GGA-PBEsol predicts that CoFeMnNi in Pmmm (remark: not the ground state) has a density of states within about 0.2 eV of the Fermi level of 1.417 states/eV per atom, a mean Fermi velocity of 2.509 10⁵ m/s, a spin polarisation near the Fermi level of 36.89 % and a largest spin moment on one atom of 1.778 μB.
rev-vdW-DF2 predicts that Bi2NbTe3 in P-3m1 (remark: doubtful: it relaxed to a cell whose proportions differ from the given one's by over 8%) has a density of states within about 0.2 eV of the Fermi level of 1.375 states/eV per atom, an elastic constant C11 of 67.07 GPa, an elastic constant C12 of 61.23 GPa, an elastic constant C13 of 48.65 GPa, an elastic constant C33 of 44.98 GPa and an elastic constant C44 of -47.26 GPa.
GGA-PBE gives MoN2Ta in P4/mmm (remark: doubtful) a density of states within about 0.2 eV of the Fermi level of 0.567 states/eV per atom.
GGA-PBE gives GePtSeTe in R3m a density of states within about 0.2 eV of the Fermi level of 0.533 states/eV per atom and a mean Fermi velocity of 8.706 10⁵ m/s.
AM05 predicts that ordered Ta0.5Nb0.5B in Amm2 ([001], [100] shear strain component = +1.5%) has a density of states within about 0.2 eV of the Fermi level of 0.220 states/eV per atom and a mean Fermi velocity of 6.146 10⁵ m/s.
PBE+D3 predicts that CuO (copper monoxide) in P42/mmc (under biaxial strain of +1.6% in the (001) plane, other dimensions fixed) has a density of states within about 0.2 eV of the Fermi level of 0.551 states/eV per atom and a mean Fermi velocity of 3.001 10⁵ m/s.
r²SCAN gives AlNZr2 MAX phase a density of states within about 0.2 eV of the Fermi level of 0.367 states/eV per atom.
GGA-PBE predicts that Ag3Sn in Pm-3m has a density of states within about 0.2 eV of the Fermi level of 0.312 states/eV per atom, a mean Fermi velocity of 11.37 10⁵ m/s, a shear modulus (Hill average) of 20.43 GPa, a Young's modulus (Hill average) of 56.44 GPa, an elastic constant C11 of 98.96 GPa and an elastic constant C12 of 69.21 GPa. As measured, Ag3Sn (Pmmn) has a Young's modulus of 78.9 GPa (nanoindentation).
LDA (VWN) gives delta′-Al3Li in Pm-3m a density of states within about 0.2 eV of the Fermi level of 0.327 states/eV per atom and a mean Fermi velocity of 11.57 10⁵ m/s.
DFT-LDA predicts that Ba2BiNbO6 in P4/mmm (at a pressure of 5 GPa) has a density of states within about 0.2 eV of the Fermi level of 0.137 states/eV per atom.
LDA+SOC predicts that AgCu2Ni in P21/m has a density of states within about 0.2 eV of the Fermi level of 0.523 states/eV per atom.
GGA-PBEsol gives Ag2CuSn in Pmm2 (+4.5% shear strain between [001] and [100]) a density of states within about 0.2 eV of the Fermi level of 0.260 states/eV per atom, an energy relative to the unstrained cell of 3.308 meV/atom and a shear stress of 1.451 GPa.
GGA-PBE predicts that AlCu in P-1 (uniaxially strained by +2% along [001]) has a density of states within about 0.2 eV of the Fermi level of 0.228 states/eV per atom, an energy relative to the unstrained cell of 3.021 meV/atom and a uniaxial stress, positive in tension of 3.355 GPa.
WC gives rhombohedral Bi in R-3m a density of states within about 0.2 eV of the Fermi level of 0.115 states/eV per atom.
LAK gives As2BiHf3Ru3 in P3 (+4.5% (0001) biaxial strain) a density of states within about 0.2 eV of the Fermi level of 0.656 states/eV per atom.
revPBE gives Ir4NbTi in F-43m (keeping the ZrTiIr4 lattice) a density of states within about 0.2 eV of the Fermi level of 1.367 states/eV per atom.
DFT-LDA gives Ag2AuSn in P3m1 (remark: doubtful) a density of states within about 0.2 eV of the Fermi level of 0.284 states/eV per atom and a mean Fermi velocity of 11.89 10⁵ m/s.
rev-vdW-DF2 predicts that Ga2ISb in P-6m2 has a density of states within about 0.2 eV of the Fermi level of 0.348 states/eV per atom.
PW91 predicts that Cu7In3 in C2 (uniaxial strain ∥ [010]: +2%, transverse dimensions constant) has a density of states within about 0.2 eV of the Fermi level of 0.272 states/eV per atom.
DFT-LDA gives NbTa3Si4 in Pmmm a density of states within about 0.2 eV of the Fermi level of 0.416 states/eV per atom.
GGA-PBE predicts that BaFe2PbO6 in P4/mmm (-2.4% biaxial strain in the (001) plane) has a density of states within about 0.2 eV of the Fermi level of 0.264 states/eV per atom, a spin polarisation near the Fermi level of -10.53 %, a largest spin moment on one atom of 2.733 μB and a mean in-plane stress, positive in tension of -6.327 GPa.
r²SCAN gives MgSi in Cmcm a density of states within about 0.2 eV of the Fermi level of 0.329 states/eV per atom and a mean Fermi velocity of 7.409 10⁵ m/s.
r²SCAN gives CoMnRuSi in F-43m a density of states within about 0.2 eV of the Fermi level of 0.441 states/eV per atom, a mean Fermi velocity of 1.868 10⁵ m/s, a spin polarisation near the Fermi level of 87.65 % and a largest spin moment on one atom of 3.134 μB.
LDA+SOC gives GaSbZn6 in P-6m2 a density of states within about 0.2 eV of the Fermi level of 0.372 states/eV per atom.
GGA-PBEsol gives Fe6PtNi in P4/mmm (-1% biaxial strain in the (001) plane) a density of states within about 0.2 eV of the Fermi level of 1.001 states/eV per atom, a spin polarisation near the Fermi level of -56.01 % and a largest spin moment on one atom of 2.659 μB.
GGA-PBE predicts that HfS6SnZr in P3m1 (at a pressure of 6 GPa) has a density of states within about 0.2 eV of the Fermi level of 0.430 states/eV per atom.
GGA-PBEsol gives Ba3Bi3La2 in P-4m2 a density of states within about 0.2 eV of the Fermi level of 1.228 states/eV per atom.
r²SCAN predicts that ε-niobium(III) nitride in P63/mmc (initial space group P63/mmc) has a density of states within about 0.2 eV of the Fermi level of 0.515 states/eV per atom and an energy relative to the WC type structure of 255.7 meV/atom.
r²SCAN predicts that AgInO in P4/mmm has a density of states within about 0.2 eV of the Fermi level of 0.154 states/eV per atom and a mean Fermi velocity of 7.285 10⁵ m/s.
RPBE predicts that Ni6BAs2 in P-62m has a density of states within about 0.2 eV of the Fermi level of 0.262 states/eV per atom.
GGA-PBEsol predicts that TaGe2 (tantalum digermanide) in P6222 (uniaxially strained by +0.5% along [0001]) has a density of states within about 0.2 eV of the Fermi level of 0.373 states/eV per atom, an energy relative to the unstrained cell of 0.477 meV/atom and a uniaxial stress, positive in tension of 2.002 GPa.
MS2 gives Ge3Sn in P63mc (remark: doubtful) a density of states within about 0.2 eV of the Fermi level of 0.037 states/eV per atom.